Simulation summary

MgCa3Se4 (space group Cmmm, #65) was studied in r2SCAN+rVV10, where its rigidity modulus equals 38 GPa and its elastic modulus equals 92 GPa.
Ni7GeAs2 (space group I4/mmm) was studied in r2SCAN meta-GGA, where its rigidity modulus equals 70 GPa and its elastic modulus equals 186 GPa.
Within r2SCAN+D4, PtTe (space group R-3m, #166) is found to have a rigidity modulus of 28 GPa and an elastic modulus of 74 GPa.
Within r2SCAN+rVV10, calcite-type TiBO3 is found to have a rigidity modulus of 79 GPa and an elastic modulus of 209 GPa.
Within r2SCAN meta-GGA, FeZr6Te2 (space group P-62m, #189) is found to have a rigidity modulus of 60 GPa and an elastic modulus of 153 GPa.
Within r2SCAN meta-GGA, RuZnO4 (space group I-4, #82) is found to have a rigidity modulus of 4 GPa and an elastic modulus of 11 GPa.
Within r2SCAN+rVV10, In4PdCa (space group Cmcm, #63) is found to have a rigidity modulus of 29 GPa and an elastic modulus of 75 GPa.
Within r2SCAN meta-GGA, KMg4P3O12 (space group Pnnm, #58) is found to have a rigidity modulus of 47 GPa and an elastic modulus of 120 GPa.
FeTaSi (space group Pnma, #62) was studied in r2SCAN+rVV10, where its rigidity modulus equals 116 GPa and its elastic modulus equals 293 GPa.
Within r2SCAN+rVV10, BiAu2Ca2 (space group P4/mbm, #127) is found to have a rigidity modulus of 23 GPa and an elastic modulus of 60 GPa.
Within r2SCAN meta-GGA, Zr2Fe3Si (space group P63/mmc) is found to have a rigidity modulus of 100 GPa and an elastic modulus of 245 GPa.
Ti2CN (space group R-3m) was studied in r2SCAN meta-GGA, where its rigidity modulus equals 208 GPa and its elastic modulus equals 501 GPa. In experiments on Ti2CN (alloy, Fm-3m), the Young's modulus is 430 GPa (sound velocity).
Within r2SCAN meta-GGA, RhNiGd (space group Imma, #74) is found to have a rigidity modulus of 47 GPa and an elastic modulus of 128 GPa.
Within r2SCAN meta-GGA, PbSr2BaF8 (space group R-3m, #166) is found to have a rigidity modulus of 29 GPa and an elastic modulus of 76 GPa.
Ni6NbSc (space group Pmm2, #25) was studied in r2SCAN meta-GGA, where its rigidity modulus equals 75 GPa and its elastic modulus equals 200 GPa.
Within r2SCAN meta-GGA, half-Heusler CoNbSb (space group F-43m, #216) is found to have a rigidity modulus of 59 GPa and an elastic modulus of 157 GPa.
wurtzite GaAs (space group P63mc, #186) was studied in r2SCAN meta-GGA, where its rigidity modulus equals 47 GPa and its elastic modulus equals 116 GPa. In experiments on GaAs (F-43m), the shear modulus is 46.6 GPa and the Young's modulus is 124 GPa.
SrTa4O11 (space group P6322) was studied in r2SCAN meta-GGA, where its rigidity modulus equals 37 GPa and its elastic modulus equals 103 GPa.
Y3CuO (space group Cmcm) was studied in DFT (PBEsol), where its rigidity modulus equals 43 GPa and its elastic modulus equals 110 GPa.
Within r2SCAN meta-GGA, Ag3SF (space group R3) is found to have a rigidity modulus of 11 GPa and an elastic modulus of 29 GPa.
Within r2SCAN meta-GGA, LiGa(PO4)F (space group P-1) is found to have a rigidity modulus of 61 GPa and an elastic modulus of 153 GPa.
Within r2SCAN+rVV10, NbZrC2 (space group R-3m, #166) is found to have a rigidity modulus of 201 GPa and an elastic modulus of 484 GPa. Experimentally, Zr0.5Nb0.5C (alloy, Fm-3m) has a Young's modulus of 451 GPa (before irradiation).
PbPd5Se2 (space group I4/mmm, #139) was studied in r2SCAN+rVV10, where its rigidity modulus equals 29 GPa and its elastic modulus equals 75 GPa.
TaBa2N3 (space group C2/c, #15) was studied in r2SCAN meta-GGA, where its rigidity modulus equals 31 GPa and its elastic modulus equals 81 GPa.
Within r2SCAN meta-GGA, Dy4Ba3O9 (space group R32, #155) is found to have a rigidity modulus of 51 GPa and an elastic modulus of 134 GPa.
Within r2SCAN+U, FeMg14PbSi8O32 (space group P-1, #2) is found to have a rigidity modulus of 74 GPa and an elastic modulus of 187 GPa.
Within r2SCAN+rVV10, Hf4CuSi4 (space group C2/m) is found to have a rigidity modulus of 108 GPa and an elastic modulus of 266 GPa.
AgMgCl3 (space group R-3) was studied in r2SCAN+rVV10, where its rigidity modulus equals 10 GPa and its elastic modulus equals 27 GPa.
Mo4Ti2Si5 (space group Ibam, #72) was studied in r2SCAN meta-GGA, where its rigidity modulus equals 113 GPa and its elastic modulus equals 288 GPa.
YSi3 (space group Cmcm, #63) was studied in r2SCAN meta-GGA, where its rigidity modulus equals 65 GPa and its elastic modulus equals 158 GPa.
Within r2SCAN+rVV10, Bi3PbGaZn (space group Imm2, #44) is found to have a rigidity modulus of 16 GPa and an elastic modulus of 42 GPa.
Ag8RuSb7S8 (space group P1) was studied in r2SCAN+rVV10, where its rigidity modulus equals 10 GPa and its elastic modulus equals 27 GPa.